First-principles data

TaWCo3Al3 (Pmm2) was studied in EAM (force field), where its volume equals 14.5 Å³ per atom. Ta4MoRuC2N4 (Cm) (+1% biaxial strain in the (001) plane) was studied in MACE-MPA-0 (machine-learned potential) (remark: doubtful: it relaxed to a cell whose proportions differ from the given one's by over 8%), where its volume equals 11.3 Å³ per atom. Si3Ge7 (I-4m2) (+1.6% uniaxial strain along [100]) was studied in PBEsol, where its volume equals 22.1 Å³ per atom. 3R delafossite CuO2Y (+1.2% biaxial strain parallel to (10-10)) was studied in r2SCAN, where its volume equals 15.6 Å³ per atom. Within PBEsol, AlBa4Ga3Mg4 (I4mm, tetragonal) (+0.75% [110] uniaxial strain) is found to have a volume of 29.7 Å³ per atom. Within LDA, AgV3 (Pm-3m, cubic) is found to have a volume of 13.6 Å³ per atom. Within PBEsol, Al2Cu3Ti5 (P3m1, trigonal) is found to have a volume of 14.9 Å³ per atom. AuCoS2 (P6_3/mmc, hexagonal) was studied in LDA, where its volume equals 15.9 Å³ per atom. Within LDA, O4Sr2Tc (I4/mmm, tetragonal) is found to have a volume of 13.1 Å³ per atom. Within PBEsol, Cs3NbO4 (I-42m, tetragonal) is found to have a volume of 26.8 Å³ per atom. Within PBEsol, BiNbO6Pb2 (C2/m, monoclinic) is found to have a volume of 14.8 Å³ per atom. Within r2SCAN, high-temperature cubic Ni3Sn is found to have a volume of 12.6 Å³ per atom. As measured, it has a volume of 13.37 Å³/atom (diffraction). Within PBEsol, Ni7Pt (P4/mmm, tetragonal) is found to have a volume of 11.0 Å³ per atom. AlAs7Ga2In5P (Pm, monoclinic) (-1.5% biaxial strain parallel to (100)) was studied in r2SCAN, where its volume equals 25.4 Å³ per atom. Within rVV10, C18H10Cl2O2S2 (P-1, triclinic) (external pressure of 2 GPa) is found to have a volume of 10.0 Å³ per atom. In experiments on C18H10Cl2O2S2 (P-1) at ambient pressure, the volume is 11.20 Å³/atom (130 K, diffraction). HgIn4Pd (Fd-3m, cubic) was studied in r2SCAN, where its volume equals 24.3 Å³ per atom. Within PBEsol, FeGe2Ti2 (P4/mbm, tetragonal) is found to have a volume of 14.4 Å³ per atom. Within r2SCAN, moganite (SiO2) (C2/c) (+0.8% biaxial strain in the (010) plane) is found to have a volume of 12.9 Å³ per atom. Measurements on unstrained SiO2 (C2/c) find a volume of 12.67 Å³/atom (298 K, diffraction). AgGaMgTe3 (Cm, monoclinic) was studied in PET-MAD-S 1.6 (machine-learned potential), where its volume equals 31.8 Å³ per atom. Within PBEsol, MgTe (P4_2/mnm, tetragonal) (+1% [100] uniaxial strain) is found to have a volume of 34.9 Å³ per atom. When unstrained MgTe (P63mc) is measured, the volume is 32.42 Å³/atom (diffraction). Within r²SCAN+D3(BJ), C10H4Br2N4S4 (P21/c) is found to have a volume of 14.8 Å³ per atom. In experiments on it, the volume is 15.41 Å³/atom (296 K, diffraction). Within N12, As2Ba2CuLi (P-6m2, hexagonal) is found to have a volume of 25.2 Å³ per atom. Within PBEsol, MgCd6S7 (R3m) is found to have a volume of 24.5 Å³ per atom. Within r2SCAN, O3PbZr (Amm2, orthorhombic) (-1.5% [001] uniaxial strain) is found to have a volume of 14.6 Å³ per atom. As measured, unstrained O3PbZr (Amm2) has a volume of 14.36 Å³/atom (diffraction). BGa2N3 (Imm2, orthorhombic) (external pressure of 7.5 GPa) was studied in GAM, where its volume equals 9.4 Å³ per atom. Within PBEsol, Ga5AlN4As2 (Cm) is found to have a volume of 14.3 Å³ per atom. CoHfIn5 (P4/mmm, tetragonal) was studied in HSE06, where its volume equals 20.7 Å³ per atom. Within r²SCAN+D3(BJ), HfPt2S10Ta2 (C2/m, monoclinic) (external pressure of 1.5 GPa) is found to have a volume of 19.3 Å³ per atom. Within r2SCAN, Cs2I6Mn (Fm-3m, cubic) is found to have a volume of 42.5 Å³ per atom. Within r2SCAN, O8PbZn7 (P3m1, trigonal) is found to have a volume of 12.8 Å³ per atom. Within SevenNet-l3i5 (machine-learned potential), C6HfSi4Zr (Cm, monoclinic) (+2% biaxial strain parallel to (001)) is found to have a volume of 12.3 Å³ per atom. ScCo2Sn (Fm-3m) was studied in MACE-MPA-0 (machine-learned potential), where its volume equals 14.8 Å³ per atom. When ScCo2Sn (Fm-3m) is measured, the volume is 14.81 Å³/atom (diffraction).